Formula & Symmetry & System & Functional & Remark & Result & experiment \\
\hline
full-Heusler Ni$_{2}$SnZr & - & - & DFT-PBE & - & formation energy from the elements -0.5 eV atom⁻¹ & - \\
TlHCO$_{2}$ (thallium formate) & Pnna, no. 52 & - & DFT-HSE06 & - & calculated min. direct gap 4.41 eV & - \\
CrGa4 & Im-3m & - & r²SCAN+rVV10 & - & volume per atom 17 Å3/atom & - \\
HfO2: polar orthorhombic HfO2 with 1 O and 2 Ti added, and 2 Hf removed, in charge state −2, structure 93fdd1 & - & - & DFT-r2SCAN & - & energy relative to the initial configuration -0.34 eV & - \\
HeV10Si5 & I422 & no spin & DFT-r2SCAN & - & formation energy from the elements -0.2 eV atom⁻¹ & - \\
Cl$_{12}$Li$_{2}$PbZn$_{3}$ & P2$_{1}$/c, no. 14 & - & rev-vdW-DF2 & - & crystallographic density D$_{x}$ 3.19 g/cm^3; formation energy with respect to competing phases 38 meV/atom & - \\
ordered W$_{0.8}$Mo$_{0.2}$C & Amm2, no. 38 & - & DFT-r2SCAN & - & net magnetic moment μ 0.0 Bohr magnetons per atom & - \\
Br$_{6}$Cd$_{2}$Sr & P-31m, no. 162 & - & rev-vdW-DF2 & - & volume per atom 32 Å3/atom & - \\
IrMnSi$_{2}$Sr$_{2}$ & P-4m2, no. 115 & - & DFT-r2SCAN & the magnetic order is undecided & net magnetic moment μ 0.5 Bohr magnetons per atom & - \\
FHMg (010) surface & Pmn2$_{1}$, no. 31 & - & r²SCAN+rVV10 & - & γ$_{surf}$ 0.7 J m-2 & - \\
C: diamond with 1 B and 1 S added, and 4 C removed, structure 20b916 & - & - & our DFT code (PBEsol) & - & energy relative to the initial configuration 0.38 eV & - \\
GeO$_{6}$SbSc & P321, no. 150 & - & DFT-r2SCAN & - & volume per atom 11 Å3/atom & - \\
defect pyrochlore O$_{3}$TaTl & - & - & DFT-HSE06 & - & calculated energy band gap 1.0 eV & - \\
ordered Ga$_{1.125}$Al$_{0.875}$O$_{3}$ & Pm, no. 6 & - & DFT-r2SCAN & - & net magnetic moment μ 0.0 Bohr magnetons per atom & - \\
tetragonal stannous fluoride & - & - & optB86b-vdW & - & formation energy from the elements -2.4 eV atom⁻¹ & SnF2 (C2/c): formation enthalpy -672.1 kJ/mol (at 298 K, by solution calorimetry) \\
fluorite-type BaBr2 & Fm-3m & - & G0W0 from r²SCAN & - & calculated direct–fundamental quasiparticle gap difference (G₀W₀, electron–hole interaction neglected) 0.25 eV & - \\
Pt3In/Re(0001) at +2% strain, 250 °C & - & - & VASP (RPBE) & - & energy of the most favorable exchange with the second layer 1.17 eV; CO adsorption energy E$_{ads}$ -0.859 eV; adsorbate–substrate stretch frequency of on-top CO 427 1/cm; ν_C–O (on-top CO) 2047 1/cm & - \\
RaBaPt2Si2 & P21 & (101) surface & DFT-r2SCAN & - & work function φ 2.0 eV & - \\
FeTe$_{2}$ (iron ditelluride) & Pa-3, no. 205 & (100) surface & r²SCAN+rVV10 & - & work function φ 4.7 eV & - \\
SiO$_{2}$ with the LAU topology at 385 K and 4 bar & - & 20% Xe, balance Kr, regeneration at 0.02 bar & VASP (rev-vdW-DF2) & - & deliverable capacity 0.914 mmol/g; fraction released 87.5 % & - \\
N$_{2}$STi$_{2}$ & P-3m1, no. 164 & - & DFT-r2SCAN & - & crystallographic density D$_{x}$ 4.28 g/cm^3; cohesive energy 5.97 eV atom⁻¹; total density of states (TDOS) at E$_{F}$ 0.03 per eV per atom & - \\
NaCu3Ge2O6 & C2/m & - & DFT-r2SCAN & - & formation energy from the elements -1.4 eV atom⁻¹ & - \\
Cu2BeS2 & P41212 & - & DFT-HSE06 & - & calculated min. direct gap 2.07 eV & - \\
La$_{3}$Mg & Pm-3m, no. 221 & - & DFT-PBE & - & volume per atom 34 Å3/atom & - \\